Computed values

Task: estimate the PBE result for lanthanum tantalate (P-4m2, No. 115).
Answer: volume 13 Å³ per atom
In the lab, LaTaO4 (Cmc21) shows a volume of 13.72 Å³/atom (diffraction).

Task: estimate the r²SCAN result for KSbO2 (R-3m, No. 166).
Answer: volume 17 Å³ per atom

Q: What does PBE give for WVCP (R3m, No. 160)?
A: The volume is 12 Å³ per atom.

Q: What does MACE-MPA-0 (machine-learned potential) give for BiCd2Cl (R3m, No. 160) (remark: doubtful: it relaxed to a cell whose proportions differ from the given one's by over 8%)?
A: The volume is 36 Å³ per atom.

Q: What does PET-OMat-S (machine-learned potential) give for Na2MnNiO4 (I-4m2) (-0.8% biaxial strain in the (100) plane)?
A: The volume is 10 Å³ per atom.

Task: estimate the SevenNet-l3i5 (machine-learned potential) result for Ga2CuAgSe4 (I-4, No. 82) (-1% biaxial strain in the (001) plane).
Answer: volume 24 Å³ per atom

Task: estimate the PET-MAD-S 1.6 (machine-learned potential) result for Ge2ZrSnO6 (R3m, No. 160) (at 3 GPa).
Answer: volume 14 Å³ per atom

Q: What does PBE give for GeHf2O6 (C222, No. 21) (+0.5% biaxial strain in the (100) plane)?
A: The volume is 22 Å³ per atom.